Calculated properties

crystal	symmetry	theory	formation energy per atom [eV atom⁻¹]	experiment
CsSb2F7	C2, no. 5	r²SCAN	-2.64	-
trigonal Ti2C	R-3m, no. 166	r²SCAN	-0.73	-
LiMg4Au5Ge5	I-4, no. 82	GGA-PBEsol	-0.35	-
rhombohedral CsGeCl3	R3m, no. 160	r2SCAN+rVV10	-1.60	-
CdIn2Te2	Cmc21, no. 36	r2SCAN+rVV10	-0.26	-
AgGaSiTe4	I-4, no. 82	r2SCAN+rVV10	-0.22	-
LuPt2Au	I4/mmm	r²SCAN	-0.95	-
hexagonal C40 TiSi2	-	r²SCAN	-0.51	TiSi2 (orthorhombic, Fddd): formation enthalpy -42.9 kcal/mol
TlNbS3	Pnma, no. 62	r2SCAN+rVV10	-0.92	-
UB6	Pm-3m, no. 221	r²SCAN	-0.39	-
LiSbTeO6	P312	r²SCAN	-1.45	-
LiSrFe4P4	P4/mmm, no. 123	r²SCAN	-0.61	-
Hf2SnGeTe2	P-4m2, no. 115	r2SCAN+rVV10	-0.70	-
LiBa2Bi3	I4mm, no. 107	r2SCAN+rVV10	-0.86	-
Rb4(N3)3I	I4/mmm, no. 139	r2SCAN+rVV10	-0.43	-
TiTeO4	C2/c, no. 15	r2SCAN+D4	-2.13	-
WO3	P63	r²SCAN	-2.25	WO3 (P21/c): formation enthalpy -836.8 kJ/mol (298 K)
BaPtBi	P213, no. 198	GGA-PBEsol	-0.69	-
Li2Ni3O5	C2/m, no. 12	r2SCAN+U	-1.43	-
B2 ScIr	-	r²SCAN	-1.12	formation enthalpy -179.4 kJ/mol (powder, direct synthesis calorimetry)
Na2PbSnF6	R3, no. 146	GGA-PBEsol	-2.44	-
CrVO4-type TiPO4	-	r2SCAN+rVV10	-2.83	-
CsBrF	I4/mmm	rev-vdW-DF2	-1.90	-
InSnSbO6	Cm, no. 8	HSE	-1.49	-
La3GaO	Pm-3m	GGA-PBEsol	-1.43	-
LiZnP	F-43m	r²SCAN	-0.66	-
SbAsO4	I41, no. 80	r²SCAN	-1.29	-
SrCaNF	R3m	r2SCAN+rVV10	-2.20	-
Pb2ZnI6	Pm, no. 6	r2SCAN+rVV10	-0.68	-
rocksalt NbC	Fm-3m, no. 225	r2SCAN+rVV10	-0.67	formation enthalpy -140.6 kJ/mol (298.15 K)
Ag3S8	R-3	r²SCAN	0.03	-
Tl2PtI6	Fm-3m, no. 225	r²SCAN	-0.45	-